Computed values

## AuSiAs in R3m, -3% axial strain in the [11-20] direction
r2SCAN results
lattice parameter along the a axis: 3.636 Å
lattice constant c: 17.73 Å
crystal density: 7.497 g/cm^3
average nearest-neighbor distance: 2.326 Å
minimum distance from Au to its nearest neighbors: 2.314 Å
longest Au bond length in the first coordination shell: 2.489 Å

## Sr3Ag2Mg2P4 in P-3m1, +2% biaxial strain parallel to (10-10)
PBEsol results
atomic volume: 23.3 A^3/atom

## SrMg7O8 in P3m1
r²SCAN0+SOC results
computed smallest direct gap: 5.913 eV

## AlIn3P2AsSb in P1
PBEsol results
K_0: 61 GPa

## NbNi2Mg in P4/mmm
LDA results
electronic DOS in a window of about ±0.2 eV centered on the Fermi energy: 0.759 states/eV per atom
mean Fermi speed: 3.165 10⁵ m/s

## AgGaTe2 in I-42d
PET-MAD-S 1.6 (machine-learned potential) results
remark: without LO-TO splitting
highest optical phonon frequency at Γ: 194 cm⁻¹

## LiI in P-3m1
vdW-DF3-opt1 results
remark: without LO-TO splitting
highest optical phonon frequency at Γ: 296 cm⁻¹
lab value: LiI (Fm-3m): highest zone-centre phonon = 144 cm⁻¹ (film, far-infrared transmission)

## MgCdO2 in R-3m
LDA+U results
remark: without LO-TO splitting
highest optical phonon frequency at Γ: 511 cm⁻¹

## WMo2Cr in F-43m, -2.25% biaxial strain in the (001) plane, other dimensions held
LDA results
remark: without LO-TO splitting
highest optical phonon frequency at Γ: 287 cm⁻¹

## Ba2CrTeO6 in Fm-3m
SevenNet-l3i5 (machine-learned potential) results
G_VRH: 73.23 GPa
Hill Young's modulus E_H: 179.9 GPa
polycrystalline Poisson's ratio ν (Hill average): 0.228
polycrystalline longitudinal elastic wave velocity v_l: 5.655 km s⁻¹
transverse elastic wave velocity in the polycrystal: 3.356 km s⁻¹
θ_D^el: 458.5 K

## LaCuGaAl2 in Imm2
PBEsol results
atomic volume: 18.9 A^3/atom

## Ca4TaSbN6 in C2
r²SCAN+SOC results
formation energy per atom: -1.03 eV atom⁻¹

## L12 Fe3Pt in Pm-3m
r²SCAN+rVV10 results
formation energy per atom: -0.15 eV atom⁻¹

## In3WTe2 in I4/mmm
r²SCAN-L results
atomic volume: 29.0 A^3/atom

## CaYCuZn in F-43m
SG4 results
atomic volume: 21.5 A^3/atom

## HfTi2Ga3 in P-3m1
HSE06 results
electronic DOS in a window of about ±0.2 eV centered on the Fermi energy: 0.606 states/eV per atom

## Sr2Cd2SiGe in P4mm, at the lattice parameters of Sr2Mg2SiGe
r2SCAN results
computed bandgap: 0.00 eV

## CaBiF5 in C2/c
r2SCAN results
formation energy per atom: -3.24 eV atom⁻¹

## NbTiMo4 in Cmmm
SevenNet-l3i5 (machine-learned potential) results
remark: without LO-TO splitting
highest optical phonon frequency at Γ: 236 cm⁻¹

## InGaB2N4 in I-42m, -0.8% biaxial strain in the (110) plane
PBEsol results
strain energy: 2.155 meV/atom
average in-plane stress (tensile positive): -4.523 GPa

## Y3GaN in Pm-3m, -0.8% uniaxial strain along [001]
r2SCAN results
ρλ figure of merit for c-axis transport: 22.55 10⁻¹⁶ Ω m²
strain energy: 0.803 meV/atom
longitudinal stress in uniaxial tension (+) or compression (−): -1.549 GPa

## H3SBr in R3m, -3% axial strain in the [1-100] direction
BEEF-vdW results
remark: doubtful: it relaxed to a cell whose proportions differ from the given one's by over 8%; without LO-TO splitting
highest optical phonon frequency at Γ: 2190 cm⁻¹

## Si in Ia-3, +1.5% biaxial strain parallel to (110)
SCC-DFTB (tight binding) results
strain energy: 4.862 meV/atom
average in-plane stress (tensile positive): 2.795 GPa

## CaO2 in Immm
r2SCAN results
atomic volume: 12.8 A^3/atom